Simulation summary

Sn2CGe (P-4m2), at 6 GPa; PW91+SOC; density of states at the Fermi level 0.105 states/eV per atom
rock-salt CrN; DFT-PBE (remark: not the ground state); density of states at the Fermi level 1.580 states/eV per atom; ⟨vF⟩ 1.796 10⁵ m/s; spin polarisation near the Fermi level 78.87 %; largest on-site spin moment 2.113 μB; vs expt.: ordered moment = 2.4 μB (for Cr, in the orthorhombic phase below the Néel point, by neutron diffraction)
Cu5AgSn2 (Pmm2); DFT-r2SCAN; density of states at the Fermi level 0.243 states/eV per atom
Li2In3Sn2Pb (Pmmm), +1.5% biaxial strain in the (001) plane; TPSS; density of states at the Fermi level 0.441 states/eV per atom
BaSrTa2O6 (P4/mmm); DFT-PBE (remark: doubtful: the k-mesh, or the interpolation on it, may be too coarse); density of states at the Fermi level 0.248 states/eV per atom
HfTiN2 (Pmmn); DFT-PBE; density of states at the Fermi level 0.300 states/eV per atom
Ta2MoHg (Fm-3m), at 8 GPa; DFT (LDA) (remark: doubtful); density of states at the Fermi level 0.295 states/eV per atom; ⟨vF⟩ 2.524 10⁵ m/s
ZrTaCu2 (Pmma); PBE+SOC; density of states at the Fermi level 1.016 states/eV per atom
ZrHfCu2 (Pmma), at 16 GPa; DFT-PBE (remark: doubtful: the k-mesh, or the interpolation on it, may be too coarse); density of states at the Fermi level 0.863 states/eV per atom
MoP (P63/mmc); DFT (LDA); density of states at the Fermi level 0.418 states/eV per atom; ⟨vF⟩ 6.184 10⁵ m/s
Al (I4/mmm); DFT-PBE; density of states at the Fermi level 0.457 states/eV per atom; ⟨vF⟩ 14.99 10⁵ m/s; ΔE vs. FCC 71.49 meV atom⁻¹
Ta3Ni3Ge2Si (P-6); LDA (VWN); density of states at the Fermi level 0.879 states/eV per atom
AlGaSe2Te (R3m), on the lattice of SbGaSe2Te; PBE+D3; density of states at the Fermi level 0.336 states/eV per atom
Mg6LaAg (Amm2), at 1.5 GPa; DFT-r2SCAN (remark: doubtful); density of states at the Fermi level 0.346 states/eV per atom
4H-Au (P63/mmc); DFT-r2SCAN; density of states at the Fermi level 0.276 states/eV per atom
Ag4CuNiSn2 (P-4m2); DFT-PBEsol; density of states at the Fermi level 0.368 states/eV per atom
AuSi4 (Ccce); DFT-PBEsol; density of states at the Fermi level 0.404 states/eV per atom
Ni6PSn2 (P-62m), on the lattice of Ni6BSn2; DFT (LDA); density of states at the Fermi level 0.200 states/eV per atom
AlGa3N2P2 (P3m1); DFT-PBEsol; density of states at the Fermi level 0.106 states/eV per atom
Ti2Fe4SnC (P4/mmm), -3.6% biaxial strain in the (100) plane, other dimensions held; DFT-r2SCAN; density of states at the Fermi level 0.049 states/eV per atom; total energy per atom referenced to zero strain 55.08 meV atom⁻¹; average in-plane stress (tensile positive) -23.12 GPa
Zr3S (R-3c); DFT-r2SCAN; density of states at the Fermi level 0.547 states/eV per atom
BiVO4 (P-4m2); rev-vdW-DF2; density of states at the Fermi level 0.293 states/eV per atom
Cd5Ga3 (C2/m), on the lattice of Tl5Ga3; DFT-PBE (remark: doubtful); density of states at the Fermi level 0.422 states/eV per atom
Ge2Sn3Si3 (R3m), at 2 GPa; SCAN; density of states at the Fermi level 0.022 states/eV per atom
PtNiGeSi (Pmn21), +1.5% shear strain between [100] and [010]; DFT-PBEsol; density of states at the Fermi level 0.312 states/eV per atom; total energy per atom referenced to zero strain 0.846 meV atom⁻¹; shearing stress (τ) 1.281 GPa
Ni4FePt3 (I4/mmm); PW91; density of states at the Fermi level 1.143 states/eV per atom; largest on-site spin moment 3.117 μB
Sn3Ge5 (Cm); RPBE; density of states at the Fermi level 0.047 states/eV per atom
ScGe2InTe5 (P3m1); r²SCAN+rVV10; density of states at the Fermi level 0.100 states/eV per atom
MnS (P63/mmc); DFT-PBEsol; density of states at the Fermi level 0.043 states/eV per atom; largest on-site spin moment 3.894 μB; vs expt.: MnS (α, Fm-3m): ordered moment = 5 μB (for Mn, low temperature, neutron diffraction)
MgAg3 (P63/mmc), on the lattice of MgCd3; r²SCAN+SOC; density of states at the Fermi level 0.251 states/eV per atom
PtZnSn2 (P-3m1); DFT (LDA); density of states at the Fermi level 0.364 states/eV per atom; ⟨vF⟩ 9.563 10⁵ m/s
LaAgO2 (P-6m2); DFT (LDA); density of states at the Fermi level 0.096 states/eV per atom